With PBEsol, we obtain for the (110) MgZnO<sub>2</sub> surface (P4/mmm) (t<sub>film</sub> = 8.5 Å) a calculated bandgap of 1.2 eV. As measured, MgZnO2 (alloy, P63mc) has a band gap of 4.5 eV (film). With HSE06, we obtain for rock-salt ThN a calculated bandgap of 0.0 eV. With HSE06@PBE, we obtain for the (100) Li<sub>3</sub>PS<sub>4</sub> surface (I-42m) (t<sub>film</sub> = 14.0 Å) a calculated bandgap of 3.1 eV. With HSE06+D3(BJ), we obtain for a sheet of Al<sub>4</sub>Te<sub>2</sub>SeS a calculated bandgap of 2.5 eV. Calculations on Bi2S3 (C2/m) with PBE0@PBE yield a calculated bandgap of 1.7 eV. As measured, Bi2S3 (orthorhombic, Pnma) has a band gap of 1.3 eV. With HSE06@PBE, we obtain for a sheet of Bi<sub>5</sub>SbTe<sub>9</sub> (Cm) (1-layer slab) a calculated bandgap of 1.4 eV. With PBE0@PBE, we obtain for a sheet of SnGeSeS a calculated bandgap of 1.7 eV. With RPBE, we obtain for the (100) surface of GaAl2SbAs2 (I-4m2) (4.2 Å film) a calculated bandgap of 1.4 eV. With r2SCAN, we obtain for K2Na2OICl (I4mm) a calculated bandgap of 1.9 eV. With PBE, we obtain for Ba2Sr2Hf3ZrO12 (P4mm) a calculated bandgap of 3.5 eV. Calculations on a (100) film of ZrO<sub>2</sub> (~10 Å thick) with PBE yield a calculated bandgap of 3.6 eV. Calculations on the (110) Cs<sub>2</sub>PtH<sub>3</sub>F<sub>3</sub> surface (Fmm2) (t<sub>film</sub> = 9.3 Å) with r2SCAN yield a calculated bandgap of 3.0 eV. With PBE+D3(BJ), we obtain for a sheet of NbSSe (P6<sub>3</sub>mc) (thickness of 3 layers) a calculated bandgap of 0.0 eV. Calculations on Na<sub>3</sub>ClI<sub>2</sub> (P-3m1) with HSE06 yield a calculated bandgap of 4.3 eV. Calculations on a (001) film of ZnF<sub>2</sub> (≈8 Å thick, Zn → Mg substitution at the outermost Zn sites) with HSE06@PBE yield a calculated bandgap of 6.6 eV. With HSE06@PBE, we obtain for the (11-20) CuPt-ordered GaAlAs<sub>2</sub> surface (t<sub>film</sub> = 6.1 Å) a calculated bandgap of 0.9 eV.